Calculated properties

[DFT (LDA)] anti-CdI2-type Ti2O, compare: structure: V_0 (LDA) = 11.57 Å³ per atom, energy of formation ΔE_f (DFT-LDA) = -2.090 eV per atom
[DFT-HSE06] BiMg2VO6 (space group Cmcm): calculated bandgap energy = 4.69 eV
[DFT-r2SCAN] NaAsSe2 (space group Pm): calculated bandgap energy = 0.44 eV; vs measured: NaAsSe2 (Pc): band gap = 1.75 eV (powder, optical absorption edge)
[r2SCAN, of the electrons alone, at long wavelengths] Cs3VTe2S2 (space group Fmm2, #42): refractive index anisotropy (Δn) = 0.174, index of refraction = 2.041
[optB86b-vdW] tetradymite-type Sb2Te2Se: atomic volume = 30.8 Å³ per atom; vs measured: volume = 30.32 Å³/atom (302 K, diffraction)
[DFT-r2SCAN] PbLuCuSe2S (space group Pnma, #62): magnetic moment = 0.00 Bohr magnetons per atom
[DFT-HSE06] cubic perovskite PbHfO3: calculated bandgap energy = 3.51 eV; vs measured: PbHfO3 (perovskite, Pbam): band gap = 3.4 eV (optical measurement)
[r2SCAN+rVV10] Ca3GeSe4 (space group Pmn21, #31): crystal density = 4.20 g cm⁻³, E_hull (compound itself excluded from the hull) = 34 meV per atom, cohesion energy = 4.47 eV per atom